DFT results

tetragonal hafnium oxide, Rh_Hf defect, substitution level 1/8 by HSE06 -> calculated width of the largest electronic gap close to E_F 2.502 eV, calculated electronic gap between occupied and empty levels 2.502 eV, net magnetic moment of the simulation cell (spin only) 1 μB, largest single-site spin moment (m_max) 0.728 μB [lab value: HfO2 (phase not stated): band gap = 5.6 eV (approximate, gate dielectric)]
Cd3Hg2Te5 (Cm) by HSE06 -> calculated width of the largest electronic gap close to E_F 0.814 eV, calculated electronic gap between occupied and empty levels 0.814 eV
monoclinic lanthanum cobalt nitride (LaCoN3) (C2/m), F_i[0] defect, 30 atoms per supercell by HSE06 (remark: doubtful: the cells may be in different spin or electronic states, so their differences needn't come from the stated change) -> calculated width of the largest electronic gap close to E_F 0.579 eV
monoclinic cesium potassium gold phosphide (Cs3KAu2P2) (Pm), Au_K[0] defect, 32 atoms per supercell by r²SCAN0 (remark: doubtful) -> calculated width of the largest electronic gap close to E_F 1.006 eV
cubic Cs2MgFeC6N6 (Fm-3m) by r2SCAN -> calculated width of the largest electronic gap close to E_F 4.623 eV, calculated electronic gap between occupied and empty levels 4.623 eV
monoclinic Li3LaAt6 (C2) by HSE06 -> calculated width of the largest electronic gap close to E_F 3.691 eV, calculated electronic gap between occupied and empty levels 3.691 eV
monoclinic In7GaTe2Se6 (Pm), v_In[0] defect (site 2 of 7), 32 atoms per supercell by PBEsol+D3(BJ) -> calculated width of the largest electronic gap close to E_F 0.453 eV, calculated electronic gap between occupied and empty levels 0.000 eV
Cd2OS (P3m1), neutral S vacancy, 36-atom cell by HSE06 -> calculated width of the largest electronic gap close to E_F 1.137 eV, calculated electronic gap between occupied and empty levels 1.137 eV
BaMg2SbBi (P3m1) by DD-RSH-CAM -> calculated width of the largest electronic gap close to E_F 1.287 eV, calculated electronic gap between occupied and empty levels 1.287 eV
SnPt2Se6, Pb substituting for Sn in a sheet, 1 in 4 by HSE06 -> calculated width of the largest electronic gap close to E_F 1.881 eV, calculated electronic gap between occupied and empty levels 1.881 eV
ScSb5Se6Te3, As substituting for Te (site 3 of 3) in a sheet, 1 in 9 by HSE06 -> calculated width of the largest electronic gap close to E_F 1.254 eV, calculated electronic gap between occupied and empty levels 0.000 eV
monoclinic yttrium gallium oxide (YGaO3) (C2/c), Ga_Y[0] defect (site 1 of 2), 40 atoms per supercell by HSE06 -> calculated width of the largest electronic gap close to E_F 4.599 eV, calculated electronic gap between occupied and empty levels 4.599 eV
tetragonal Cd4SeTe3 (P-4m2) by HSE06 -> calculated width of the largest electronic gap close to E_F 1.488 eV, calculated electronic gap between occupied and empty levels 1.488 eV
Na2AcBiSe4 (P2/m), Hf substituting for Ac, 1 in 4 by HLE17 -> calculated width of the largest electronic gap close to E_F 1.979 eV, calculated electronic gap between occupied and empty levels 0.000 eV
trigonal Bi4Sb2Se3Te6 (P3m1), v_Bi[0] defect (site 1 of 4), 45 atoms per supercell by HSE06+D3(BJ) (remark: doubtful: the moment doesn't fit the electron count, so bands are partly filled on this k-mesh) -> calculated width of the largest electronic gap close to E_F 0.355 eV, calculated electronic gap between occupied and empty levels 0.000 eV, net magnetic moment of the simulation cell (spin only) 2 μB, largest single-site spin moment (m_max) 0.424 μB
Ca4NAsTe (Cmcm) by HSE12 -> calculated width of the largest electronic gap close to E_F 1.790 eV, calculated electronic gap between occupied and empty levels 1.790 eV
tetragonal beryllium zinc tin arsenide (BeZnSn2As4) (I-4), Ga_Sn defect (site 1 of 2), substitution level 1/10 by HSE06 -> calculated width of the largest electronic gap close to E_F 1.195 eV, calculated electronic gap between occupied and empty levels 0.000 eV
Y2Sc3InN6 (Pm), neutral Y vacancy (site 1 of 2), 24-atom cell by MVS (remark: doubtful: the moment doesn't fit the electron count, so bands are partly filled on this k-mesh) -> calculated width of the largest electronic gap close to E_F 1.042 eV, calculated electronic gap between occupied and empty levels 0.000 eV
rhombohedral GST124 (R3m), Na_Ge defect, substitution level 1/7 by r2SCAN -> calculated width of the largest electronic gap close to E_F 0.212 eV, calculated electronic gap between occupied and empty levels 0.000 eV
Sr2CrNbO6 (C2/m), F substituting for O (5-fold site), 1 in 18 by PBEsol (remark: not the ground state) -> calculated width of the largest electronic gap close to E_F 0.240 eV, calculated electronic gap between occupied and empty levels 0.000 eV [lab value: undoped Sr2CrNbO6 (Fm-3m): band gap = 2.36 eV (diffuse reflectance)]
GeCu2O4 (Fddd), W substituting for Ge, 1 in 4 by HSE06 -> calculated width of the largest electronic gap close to E_F 2.489 eV, calculated electronic gap between occupied and empty levels 0.108 eV, net magnetic moment of the simulation cell (spin only) 0.000 μB, largest single-site spin moment (m_max) 0.692 μB
rhombohedral InFeB2O6 (R-3), Hg_In defect, substitution level 1/7 by HSE06 (remark: not the ground state; doubtful: the run may have ended in a false, metastable or unconverged electronic or spin state) -> calculated width of the largest electronic gap close to E_F 2.873 eV, calculated electronic gap between occupied and empty levels 0.000 eV
hexagonal yttrium indium oxide (P63cm), S_O defect (site 3 of 4), substitution level 1/18 by HSEsol -> calculated width of the largest electronic gap close to E_F 3.004 eV, calculated electronic gap between occupied and empty levels 3.004 eV [lab value: undoped YInO3 (P63cm): band gap = 3.8 eV (powder, diffuse reflectance edge)]
CuSiO3 (Pmma), Ti substituting for Si, 25% Ti by PBEsol+SOC (remark: not the ground state; doubtful) -> calculated width of the largest electronic gap close to E_F 1.674 eV [lab value: undoped CuSiO3 (dehydrated dioptase, R-3): band gap = 3.52 eV (powder, 300 K, UV-VIS reflectance)]